Computed values

We ran PET-OMat-S (machine-learned potential) on the (100) facet of orthorhombic CrLuO3 (5.5 Å thick film) (remark: not the ground state) and found that its surface energy is 1.59 J/m2. When chalcopyrite GaAgS2 is calculated with AM05, the calculated band gap is 1.23 eV. When it is measured, the band gap is 2.56 eV. We ran rev-vdW-DF2 on rhombohedral ZnIn2S4 in R3m and found that its volume is 23.1 Å³/atom. Experimentally, it has a volume of 22.65 Å³/atom (diffraction). When the (010) facet of Al4TaTi in Amm2 (3.9 Å thick film) is calculated with PBEsol, the work function is 4.23 eV. We ran PBE on ScLaGe2Si2 in P2 and found that its volume is 21.0 Å³/atom. We ran PBEsol on a (10-10) film of CdSe (about 11 Å thick, with Te for the outermost Se) and found that its calculated band gap is 0.72 eV. When a neutral niobium-site vacancy (site 1 of 3) in MoNb in Cmm2 (24-atom host supercell) is calculated with r2SCAN, the density of states within about 0.4 eV of the Fermi level is 0.754 states/eV per atom. When the (110) facet of NbTa3C4 in P4/mmm (4.5 Å thick film) is calculated with PBE, the surface energy is 1.68 J/m2. We ran optB88-vdW on MoW2 in I4/mmm and found that its volume is 16.0 Å³/atom. When a bismuth substitutional on tellurium in Ga4TeSe3 in P3m1 (1 out of 4) is calculated with HSEsol (remark: doubtful: the step to a band edge, which was taken from another method's bands, may not hold here), the calculated gap between filled and empty levels is 0.000 eV. When a neutral tantalum-site vacancy in NbTaO5 in Pmc21 (28 atoms per supercell, pure elements as reference) is calculated with RPBE (remark: doubtful: it includes the strain energy of another functional's geometry), the formation energy is 17.38 eV. When the (100) facet of MgTe3 in P-421m (3.9 Å thick film) is calculated with RPBE (remark: doubtful: it includes the strain energy of another functional's geometry), the surface energy is 0.16 J/m2. We ran PBEsol on a nanosheet of CrOBr and found that its ionization potential is 5.12 eV. We ran PBEsol on Ga4AgCuLi2S8 in Amm2 and found that its calculated band gap is 1.16 eV. We ran HSE06@PBE on a nanosheet of SnGeSeTe in Pmc21 (1-layer-thick film) (remark: doubtful) and found that its ionization potential is 4.35 eV. When ZrTi2C in P63/mmc is calculated with PBEsol, the volume is 15.1 Å³/atom. We ran PBEsol on the (110) surface of PtNiSi in F-43m (9.7 Å film) and found that its mean distance to the nearest neighbour is 2.342 Å, its distance between the film's outermost nuclei is 7.862 Å and its shortest distance between two atoms is 2.300 Å. We ran PBEsol on alpha-Ta2C and found that its density of states within about 0.4 eV of the Fermi level is 0.273 states/eV per atom. When AlSc3N4 in P2/c is calculated with LDA (remark: doubtful: it includes the strain energy of another functional's geometry), the formation energy is -2.13 eV/atom. We ran PBEsol on an indium substitutional on tin in a sheet of TiSnSe4 (16.7% In-doped) and found that its work function is 5.76 eV. When In2AlBP4 in Cm is calculated with PBEsol, the density is 4.004 g/cm³, the mean distance to the nearest neighbour is 2.216 Å, the lattice constant a is 12.88 Å, the lattice constant b is 3.821 Å, the lattice constant c is 6.684 Å and the β of the conventional cell is 99.29 °. We ran r2SCAN on a slab cut parallel to the (001) plane of Ta3N5 (thickness ~10 Å, Sb replacing the outermost Ta atoms) and found that its electron affinity is 4.42 eV. When MnP-type VAs in Pnma is calculated with PBE, the lattice constant a is 5.867 Å, the lattice constant b is 3.343 Å, the lattice constant c is 6.278 Å, the density is 6.790 g/cm³, the mean distance to the nearest neighbour is 2.437 Å and the shortest distance between two atoms is 2.437 Å. Experimentally, VAs (Pnma) has a = 5.85, b = 3.366, c = 6.289 Å (powder X-ray diffraction, on the paper's own axes) and a density of 6.28 g/cm³. When the (0001) surface of Cs in P63/mmc (17.6 Å film) is calculated with CHGNet 0.3.0 (machine-learned potential), the surface energy is 0.01 J/m2.